First-principles data

At the DFT-r2SCAN level, monoclinic SrLaMgRuO6 (P2_1, #4) shows a G of 79 GPa and a Young modulus of 201 GPa.
According to DFT-r2SCAN, Sr2YbTaO6 (P21/c) has an atomic volume of 14 Å³/atom.
At the DFT-HSE06 level, monoclinic barium thiocyanate (C2/c, #15) shows a calculated minimum direct band gap of 5.14 eV and a calculated band gap with SOC of 5.12 eV.
At the r2SCAN+rVV10 level, triclinic Te17Se12 (P1, #1) shows a K_0 of 12 GPa.
According to G0W0 with spin-orbit coupling, orthorhombic BaAu2SnS4 (C222_1, #20) has a calculated energy band gap of 1.7 eV.
As measured, Mg2TiO4 (cubic, Fd-3m) has a density of 3520 kg/m³. At the DFT-r2SCAN level, inverse spinel Mg2TiO4 (Imma) shows a density of 3.56 g/cm³, an energy relative to competing phases of 26 meV/atom and a cohesive energy of 5.92 eV per atom.
At the DFT (LDA) level, a (11-22)-oriented surface of AlB2-type niobium diboride (P6/mmm, #191) shows an E_surf of 2.5 J m-2.
At the r2SCAN+rVV10 level, neutral Va_{Cu} in trigonal Cu2PdTe6 (P-31m, #162) shows a vacancy-induced change in total magnetic moment of 0.00 μB.
According to DFT-HSE06, rhombohedral LiNbTeO6 (R3, #146) has a calculated energy band gap of 3.9 eV.
According to r2SCAN+rVV10, against HSE06's band edges, interstitial H in Zn4Te3Se (P-43m) has an energy separation between the deepest defect level and the nearest band edge of 0.95 eV, a donor level below the CBM of 0.95 eV, an acceptor level position above E_v of 1.13 eV and a H⁺ interstitial formation energy at the valence band edge of 1.08 eV.
At the DFT-r2SCAN level, TlIn7(AsF6)8 (R-3) shows a magnetization M of 0.0 μ_B/atom.
According to DFT-r2SCAN, monoclinic Zr2Fe7 (C2/m, #12) has an atomic volume of 14 Å³/atom.
At the r2SCAN+rVV10 level, tetragonal La5InSe4 (I4/m, #87) shows a density of 6.32 g/cm³, an energy relative to competing phases of 26 meV/atom, a cohesive energy of 5.39 eV per atom and an electronic density of states at the Fermi level N(E_F) of 0.42 per eV per atom.
According to DFT-r2SCAN, a (130)-oriented surface of orthorhombic Sr3Pd2P3 (Cmcm, #63) has an E_surf of 0.8 J m-2.
At the rev-vdW-DF2 level, AsS2 (C2/m) shows a density of 3.60 g/cm³ and an energy relative to competing phases of 21 meV/atom.
In the lab, BeSiN2 (Pna21) shows a volume of 8.36 Å³/atom (diffraction). At the r2SCAN+rVV10 level, wurtzite-derived beryllium silicon nitride shows an atomic volume of 8 Å³/atom.
At the r2SCAN+rVV10 level, La3Ni3Bi (Cmcm) shows a G of 17 GPa and a Young modulus of 48 GPa.
At the r2SCAN+rVV10 level, a (110)-oriented surface of cubic NbCoSn (F-43m, #216) shows a semi-local DFT electron affinity (EA) of 3.68 eV and a semilocal ionization energy of 4.85 eV.
According to r2SCAN+rVV10, the (100) surface of ZnAl2S4 (Fd-3m) has an E_surf of 0.8 J m-2.
At the DFT-HSE06 level, tetragonal SrCu2O2 (I4_1/amd, #141) shows an atomic volume of 15 Å³/atom.
At the DFT-r2SCAN level, hexagonal Sc3Rh2In3 (P-62m, #189) shows a density of 7.20 g/cm³, an energy relative to competing phases of 22 meV/atom, a cohesive energy of 4.53 eV per atom and an electronic density of states at the Fermi level N(E_F) of 0.56 per eV per atom.
According to the study of a defect (r2SCAN, against HSE06's band edges), Co_{i} in monoclinic Mg2ZrO4 (C2/m, #12) has a defect formation energy for a midgap Fermi level, minimized over the allowed atomic chemical potentials of 1.12 eV and an energy to form the interstitial from its elemental reservoir at a mid-gap Fermi level of 1.12 eV.
According to DFT-r2SCAN, a (11-20)-oriented surface of hexagonal MgZnSn (P6_3mc, #186) has a work function φ of 4.2 eV.
At the r2SCANh level, orthorhombic Zn7In8Al8SnO32 (Fmm2, #42) shows a heat of formation of -2.2 eV per atom.
According to r2SCAN+rVV10, Ca3SnSe4 (P4/mmm) has an ionisation energy of a hydrogen-like donor of 0.6 meV, an effective Bohr radius of a hydrogenic donor of 153.6 Å and a static dielectric constant for point-charge screening of 80.3.
At the DFT-r2SCAN level, tetragonal MgAgHg (I4mm, #107) shows a K_0 of 71 GPa.
At the DFT-r2SCAN level, Mg2HgTe3 (Cmc21) shows a K_0 of 38 GPa.
At the DFT-r2SCAN level, LaCu5Sn (P63/mmc) shows a heat of formation of -0.3 eV per atom.
According to r2SCAN+rVV10, monoclinic zinc azide (P2_1/c, #14) has a G of 12 GPa and a Young modulus of 33 GPa.
At the r2SCAN+rVV10 level, a (113)-oriented surface of orthorhombic Pb5Bi3 (Amm2, #38) (remark: perhaps lowered by a distortion) shows an E_surf of 0.4 J m-2.
At the DFT-HSE06 level, tetragonal CuHg2GaSe4 (I-42m, #121) shows a calculated energy band gap of 0.5 eV.
When LiScSiO4 (Pnma) is measured, the bulk modulus is 118 GPa (olivine, single crystal, 300 K, isothermal, K' fixed at 4, high-pressure X-ray diffraction). At the r2SCAN+rVV10 level, olivine-type LiScSiO4 shows a K_0 of 114 GPa.